Calculations on CrB-type BNb (space group #63) with GGA-PBE yield a mean atomic volume of 11.5 Å³/atom. As measured, it has a volume of 11.39 Å³/atom (diffraction).
Calculations on S3SeZn4 (space group #215) with GGA-PBEsol yield a mean atomic volume of 20.0 Å³/atom.
Calculations on cubic Al3Zr with LDA yield a mean atomic volume of 16.5 Å³/atom. Measurements on Al3Zr (I4/mmm) find a volume of 17.28 Å³/atom (diffraction).
Calculations on L12 Co3Ta (space group #221) (uniaxial strain ∥ [001]: +1%) with r²SCAN yield a mean atomic volume of 11.7 Å³/atom. In the lab, unstrained Co3Ta (Pm-3m) shows a volume of 12.36 Å³/atom (diffraction).
Calculations on purple plague (Al2Au) (space group #225) (biaxially strained by +1.6% in the (110) plane) with EAM (force field) yield a mean atomic volume of 19.1 Å³/atom. Experimentally, unstrained Al2Au (Fm-3m) has a volume of 18.00 Å³/atom (diffraction).
With r²SCAN, we obtain for BaCu2Se2 (space group #139) a mean atomic volume of 21.5 Å³/atom. Experiment gives it a volume of 21.52 Å³/atom (diffraction).
With PET-OMAD-S (machine-learned potential), we obtain for LuTl3 (space group #221) a mean atomic volume of 25.3 Å³/atom. In the lab, LuTl3 (Pm-3m) shows a volume of 24.94 Å³/atom (diffraction).
Calculations on Al5Mo3 (space group #123) with LDA yield a mean atomic volume of 14.7 Å³/atom.
With PET-OMat-S+D3(BJ) (machine-learned potential), we obtain for B1 BaTe (biaxially strained by -2% in the (110) plane) a mean atomic volume of 41.7 Å³/atom. Experiment gives unstrained BaTe (Fm-3m) a volume of 42.62 Å³/atom (diffraction).
Calculations on antifluorite Rb2Te (space group Fm-3m) with r²SCAN yield a mean atomic volume of 52.2 Å³/atom.
With non-SCC DFTB (tight binding), we obtain for fluorite O2Si a mean atomic volume of 7.5 Å³/atom. In the lab, O2Si (P3221) shows a volume of 12.56 Å³/atom (diffraction).
Calculations on ZB InP (biaxially strained by +1.5% in the (111) plane) with Vashishta (force field) yield a mean atomic volume of 25.7 Å³/atom. When unstrained InP (F-43m) is measured, the volume is 25.41 Å³/atom (diffraction).